Simulation summary

## Au3Pd (space group Pm-3m), on the lattice of Au3Cu
DFT (PBEsol) results
resistivity ρ at 300 K: 1.9 μΩ cm

## tetragonal zirconium oxide ZrO2 (space group #137), under 7.5 GPa pressure
DFT (PBE) results
computed E_g: 4.05 eV
experiment: ZrO2 (tetragonal, P42/nmc) at ambient pressure: band gap = 5.8 eV

## tetragonal hafnium molybdenum titanium nitride Hf2MoTiN4 (space group #139)
DFT (PBEsol) results
density of states N(E) averaged over approximately E_F ± 0.2 eV: 0.564 states/eV per atom
Hill shear modulus: 154.0 GPa
polycrystalline Young's modulus (Hill): 394.7 GPa
elastic modulus C11: 619.7 GPa
elastic modulus C12: 148.0 GPa
elastic modulus C13: 124.7 GPa

## tetragonal hafnium tantalum carbide HfTaC2 (space group #129)
revPBE results
density of states N(E) averaged over approximately E_F ± 0.2 eV: 0.223 states/eV per atom

## zinc-blende HgTe, lattice fixed to that of CdTe
DFT (PBEsol) results
average nearest-neighbor distance: 2.812 Å
⟨d⟩ from the Hg site to its 4 NNs: 2.812 Å

## rock-salt RbI (space group Fm-3m)
PET-OMAD-S (machine-learned potential) results
remark: without LO-TO splitting
highest Γ-point phonon frequency: 69 cm-1
experiment: RbI (Fm-3m): highest zone-centre phonon = 76 cm⁻¹ (film, far-infrared transmission)

## rhombohedral Al2SbP (space group #166)
DFT (PBEsol) results
computed E_g: 0.00 eV

## tetragonal Ge5C (space group #119)
DFT (PBEsol) results
elastic modulus C33: 148.6 GPa
elastic modulus C44: 67.65 GPa
ν (Hill average): 0.243
Vickers hardness H_V from an empirical formula: 8.166 GPa
longitudinal acoustic velocity (polycrystalline average): 5.365 km s⁻¹
polycrystalline shear wave velocity: 3.127 km s⁻¹

## trigonal B2NP (space group #156)
DFT (r2SCAN) results
effective mass of electrons: 0.41 m₀

## tetragonal YNi2B2C (space group #139)
DFT (PBE) results
density of states N(E) averaged over approximately E_F ± 0.2 eV: 0.478 states/eV per atom

## zinc-blende GaP (space group F-43m), at 4 GPa
GFN1-xTB (tight binding) results
mean atomic volume: 21.4 Å³/atom
experiment: GaP (F-43m) at ambient pressure: volume = 20.24 Å³/atom (diffraction)

## tetragonal HfAl2 intermetallic (space group #139)
DFT (PBE) results
density of states N(E) averaged over approximately E_F ± 0.2 eV: 0.442 states/eV per atom
⟨v_F⟩: 5.693 10⁵ m/s